Calculated properties

Calculations on GeSnS₂Se₂ in No. 8 with HSE06+D3(BJ) yield a computed band gap of 1.12 eV.
Calculations on NbPdGa in No. 194 with r2SCAN meta-GGA yield a lattice constant a of 4.434 Å, a lattice constant c of 5.523 Å, a density of 9.504 g/cm³ and a mean distance to the nearest neighbour of 2.627 Å.
Calculations on Ta₅W₄ in No. 164 with PET-MAD-S 1.6 (machine-learned potential) yield a shear modulus (Hill average) of 58.59 GPa, a Young's modulus (Hill average) of 158.5 GPa, an elastic constant C11 of 262.8 GPa, an elastic constant C12 of 140.7 GPa, an elastic constant C13 of 132.5 GPa and an elastic constant C33 of 274.4 GPa.
With r2SCAN meta-GGA, we obtain for CsAuCuTe2 in Cmme a formation energy of -0.49 eV/atom.
Calculations on HfZrPtS6 in P3m1 (+0.75% biaxial strain in the (0001) plane) with DFT-LDA yield an energy relative to the unstrained cell of 1.350 meV/atom and a mean in-plane stress, positive in tension of 1.458 GPa.
With DFT (PBEsol), we obtain for zinc sulfide in No. 186 (under 5 GPa pressure) a computed band gap of 2.34 eV. In the lab, ZnS (zinc blende, F-43m) at ambient pressure shows a band gap of 3.68 eV (direct, bulk).
With DFT-LDA, we obtain for cubic Cs2NaAlF6 in Fm-3m (-1% biaxial strain in the (001) plane) an energy relative to the unstrained cell of 0.632 meV/atom and a mean in-plane stress, positive in tension of -0.694 GPa.
With r2SCAN+D3(BJ), we obtain for W3MoS2Se6 in P3m1 a lattice constant a of 3.263 Å, a lattice constant c of 25.81 Å, a density of 8.271 g/cm³, a mean distance to the nearest neighbour of 2.497 Å, a shortest distance from Se to its first shell of neighbours of 2.517 Å and a longest distance from Se to its first shell of neighbours of 2.522 Å.
Calculations on cadmium selenide in No. 160 (-3% [11̄00] uniaxial strain) with HSE06 hybrid DFT yield a computed band gap of 1.44 eV. When unstrained CdSe (phase not stated) is measured, the band gap is 1.8 eV (bulk value).
Calculations on YCuSnSe₂S in No. 9 ((100) biaxial strain, ε = +1.2%) with SevenNet-l3i5 (machine-learned potential) yield an energy relative to the unstrained cell of 1.677 meV/atom and a mean in-plane stress, positive in tension of 0.915 GPa.
With HSE06 hybrid DFT, we obtain for SrMg4Sc in F-43m (remark: without LO-TO splitting) a highest zone-center phonon of 318 cm-1.
Calculations on InSnO3 in P-31m with SCAN yield an electron effective mass of 0.22 m_e.
Calculations on TaMo5 in P2/m (+2% uniaxial strain along [100]) with DFT (PBEsol) (remark: doubtful: it relaxed to a cell whose proportions differ from the given one's by over 8%) yield a volume of 15.8 Å³/atom.
With PET-OMat-S (machine-learned potential), we obtain for CeCoGe₃ in No. 107 (+1% [100] uniaxial strain) (remark: without LO-TO splitting) a highest zone-center phonon of 296 cm-1.
With HSE06 hybrid DFT, we obtain for Sr2NCl in R-3m a computed band gap of 2.93 eV.
Calculations on V₃Cu in No. 223 with r2SCAN+rVV10 yield a density of states within about 0.2 eV of the Fermi level of 1.155 states/eV per atom, a spin polarisation near the Fermi level of 35.53 % and a largest spin moment on one atom of 0.413 μB.
With rSCAN, we obtain for TaMoAs2 in Imm2 a density of states within about 0.2 eV of the Fermi level of 0.340 states/eV per atom and a mean Fermi velocity of 4.871 10⁵ m/s.
Calculations on VFe₂Ni in No. 123 (under 2.5 GPa pressure) with LDA+SOC (remark: doubtful) yield a density of states within about 0.2 eV of the Fermi level of 0.990 states/eV per atom, a largest spin moment on one atom of 1.536 μB and a largest orbital moment on one atom, in size of 0.045 μB.
With r2SCAN+SOC, we obtain for silver arsenide in No. 221 a volume of 30.3 Å³/atom.
With sX-LDA, we obtain for In₂Ga₂As₃Sb in No. 156 (+1% biaxial strain parallel to (0001), zero out-of-plane strain) a computed band gap of 0.00 eV.
Calculations on GaAl₂P₃ in No. 44 ((001) biaxial strain, ε = +1%) with DFT (PBEsol) yield a longest distance from Al to its first shell of neighbours of 2.375 Å and a strain normal to the (001) plane of -1.000 %.
With r2SCAN+SOC, we obtain for Ga₅N₂P₂As in No. 160 a density of states within about 0.2 eV of the Fermi level of 0.049 states/eV per atom.
With BEEF-vdW, we obtain for Sr₂CuSn₃ in No. 8 a density of states within about 0.2 eV of the Fermi level of 0.521 states/eV per atom.
With PET-MAD-S 1.6 (machine-learned potential), we obtain for Sc₂PS in No. 12 a highest zone-centre vibration of the computed cell of 343.9 cm⁻¹.
With r2SCAN meta-GGA, we obtain for CuSn₂ in No. 225 a volume of 22.1 Å³/atom.
Calculations on Rb₂LuGaBrCl₅ in No. 1 with HSE06 hybrid DFT yield a bulk modulus of 17 GPa.
Calculations on Ti₂PdNiZn₂In₂ in No. 115 with DFT (PBEsol) (remark: without LO-TO splitting) yield a highest zone-center phonon of 254 cm-1.
Calculations on ZrCd₂ in No. 70 (constrained to the ZrSn₂ lattice) with HSE06 hybrid DFT yield a computed band gap of 0.00 eV.
Calculations on YScZn6 in P4/mmm with HSE06 hybrid DFT yield an elastic constant C33 of 110.0 GPa, an elastic constant C44 of 50.67 GPa, a Poisson's ratio (Hill average) of 0.269, a longitudinal speed of sound in a polycrystal of 4.530 km/s, a transverse speed of sound in a polycrystal of 2.546 km/s and an elastic Debye temperature of 326.5 K.
With PET-MAD-S 1.6 (machine-learned potential), we obtain for CaPd₂Sn in No. 166 a volume of 21.5 Å³/atom.
Calculations on Ta3NbCr2 in P4/mmm with SevenNet-0 (machine-learned potential) yield a formation energy of -0.05 eV/atom.
Calculations on hafnium titanate in No. 11 with DFT-LDA yield a formation energy of -3.59 eV/atom. Experimentally, HfTiO4 (orthorhombic alpha-PbO2 type, disordered, Pbcn) has a formation enthalpy of -2034 kJ/mol (powder, 298 K, oxide-melt solution calorimetry with tabulated oxide enthalpies).